{"compound": "Ni2AgCu5", "space_group": "C2/m, no. 12", "system": "-1% equibiaxial strain in (010)", "method": "HISS", "magnetic moment [Bohr magnetons per atom]": 0.22}
{"compound": "rutile MgF2", "space_group": "P4_2/mnm, no. 136", "system": "+3% equibiaxial strain in (110)", "method": "r2SCAN+D3(BJ)-ATM", "calculated smallest valence-to-conduction band gap at the same k-point [eV]": 7.702, "experimental value": "unstrained MgF2 (P42/mnm): band gap 12.2 eV"}
{"compound": "MgHg4Zn2Se7", "space_group": "Imm2, no. 44", "method": "r2SCAN", "atomic volume [Å3/atom]": 27.0}
{"compound": "C13H16Ru", "space_group": "P-1, no. 2", "system": "P = 6 GPa", "method": "rVV10", "remark": "without LO-TO splitting", "top zone-centre optical mode [1/cm]": 3197}
{"compound": "Ru2As3P", "space_group": "Pm", "system": "+1.2% biaxial strain in the (001) plane", "method": "PBEsol", "E(ε) − E(0) [meV per atom]": 5.223, "average in-plane normal stress (+ tensile, − compressive) [GPa]": 4.519}
{"compound": "pyrite-type MgSe2", "method": "r2SCAN", "calculated VBM–CBM gap [eV]": 2.09}
{"compound": "Rb2VBr5", "space_group": "I4mm, no. 107", "system": "uniaxially strained by -0.8% along [001]", "method": "HSE06", "magnetic moment [Bohr magnetons per atom]": 0.25}
{"compound": "Mg4TeSeS10", "space_group": "P-1", "system": "at 3 GPa", "method": "PET-MAD-S 1.6 (machine-learned potential)", "atomic volume [Å3/atom]": 20.2}
{"compound": "Hf2TiSe3Te3", "space_group": "P3m1, no. 156", "method": "MS-PBEl", "calculated VBM–CBM gap [eV]": 0.00}
{"compound": "WMo2ReS8", "system": "2D sheet", "method": "LDA", "E_vac − EF [eV]": 4.36}
{"compound": "HfTiCl6", "space_group": "Fm-3m, no. 225", "method": "PBEsol+SOC", "magnetic moment [Bohr magnetons per atom]": 0.25}
{"compound": "Ni2CdZnSe4", "space_group": "I-42m, no. 121", "method": "r2SCAN", "atomic volume [Å3/atom]": 21.8}
{"compound": "MgCu2SiS4", "space_group": "Pmn2_1, no. 31", "method": "r2SCAN0", "calculated VBM–CBM gap [eV]": 4.08, "experimental value": "band gap 3.2 eV (powder, UV/Vis/NIR diffuse reflectance)"}
{"compound": "NbSnPtS6", "space_group": "P3m1", "method": "r2SCAN+rVV10", "atomic volume [Å3/atom]": 20.5}
{"compound": "Au4Cu2Li3", "space_group": "C2/m, no. 12", "method": "WC", "remark": "doubtful: it includes the strain energy of another functional's geometry", "formation energy from the elements [eV atom⁻¹]": -0.32}
{"compound": "PuRuB4", "space_group": "Cmmm, no. 65", "method": "PBEsol", "remark": "not the ground state", "maximum distance from B to its first-shell neighbors [angstrom]": 1.859}